Calculated properties

According to MACE-MPA-0 (machine-learned potential), Sr5Ga in P4/mmm (remark: without LO-TO splitting) has a highest zone-center phonon of 111 cm⁻¹.

At the PBEsol level, Pt3Ag2Cu in P-3m1 (remark: without LO-TO splitting) shows a highest zone-center phonon of 242 cm⁻¹.

At the SevenNet-l3i5 (machine-learned potential) level, TiNbC in I41md (remark: without LO-TO splitting) shows a highest zone-center phonon of 636 cm⁻¹.

At the PBEsol level, Ti3Ir2NiAl3 in P-62m (+3% biaxial strain in the (0001) plane) (remark: without LO-TO splitting) shows a highest zone-center phonon of 343 cm⁻¹.

According to PBEsol, 211 MAX phase Zr2AlC (remark: without LO-TO splitting) has a highest zone-center phonon of 584 cm⁻¹.

According to r2SCAN, Lu2Ni2Te in P-6m2 (remark: without LO-TO splitting) has a highest zone-center phonon of 250 cm⁻¹.

According to BEEF-vdW, Cs2AuCl in P4/mmm (remark: without LO-TO splitting) has a highest zone-center phonon of 96 cm⁻¹.

According to PET-OMAD-S (machine-learned potential), CSi7 in Amm2 (remark: without LO-TO splitting) has a highest zone-center phonon of 635 cm⁻¹.

According to r2SCAN, Ag2InBS4 in I-4 (+3% biaxial strain in the (001) plane, other dimensions held) (remark: without LO-TO splitting) has a highest zone-center phonon of 556 cm⁻¹.

According to HSE06, LuCuCd in P63/mmc (remark: without LO-TO splitting) has a highest zone-center phonon of 170 cm⁻¹.

According to HSE06, MgHgZn2Te4 in P-4m2 (remark: without LO-TO splitting) has a highest zone-center phonon of 282 cm⁻¹.

According to PBEsol, Hg5S2Se3 in I-4m2 (remark: without LO-TO splitting) has a highest zone-center phonon of 240 cm⁻¹.

According to HISS, MgScPtAu in F-43m (remark: without LO-TO splitting) has a highest zone-center phonon of 272 cm⁻¹.

At the r2SCAN level, RbNaOsO4 in I-4 (remark: without LO-TO splitting) shows a highest zone-center phonon of 900 cm⁻¹.

In experiments on CaSO4 (Cmcm), the highest zone-centre phonon is 1160 cm⁻¹ (Raman). At the r2SCAN level, CaSO4 in Pmn21 (remark: without LO-TO splitting) shows a highest zone-center phonon of 1153 cm⁻¹.

According to PBEsol, HfZrCo2As2 in P-4m2 (remark: without LO-TO splitting) has a highest zone-center phonon of 275 cm⁻¹.

According to r2SCAN, Ba3Mn2O5 in Immm (on the lattice of Ba3Cu2O5) (remark: without LO-TO splitting) has a highest zone-center phonon of 532 cm⁻¹.

According to r2SCAN, ZrNi6Al in P4/mmm (+1.5% biaxial strain in the (110) plane) (remark: without LO-TO splitting) has a highest zone-center phonon of 325 cm⁻¹.

According to PBEsol, NaRbBi2S4 in C2 (remark: without LO-TO splitting) has a highest zone-center phonon of 263 cm⁻¹.

According to rigid-ion Morse (force field), BaSr2NiO4 in C2/c (at 5 GPa) (remark: without LO-TO splitting) has a highest zone-center phonon of 699 cm⁻¹.

At the r2SCAN level, B4PSb3 in R3m (remark: without LO-TO splitting) shows a highest zone-center phonon of 744 cm⁻¹.

As measured, unstrained Cs2AgBiBr6 (Fm-3m) has a highest zone-centre phonon of 177.3 cm⁻¹ (single crystal, multi-wavelength Raman spectroscopy). At the PBEsol level, Cs2AgBiBr6 double perovskite (+1.5% biaxial strain in the (001) plane) (remark: without LO-TO splitting) shows a highest zone-center phonon of 171 cm⁻¹.

At the AM05 level, TaO in R-3m (remark: without LO-TO splitting) shows a highest zone-center phonon of 322 cm⁻¹.

At the HSE06 level, Ca2RhCuGa in Imm2 (remark: without LO-TO splitting) shows a highest zone-center phonon of 232 cm⁻¹.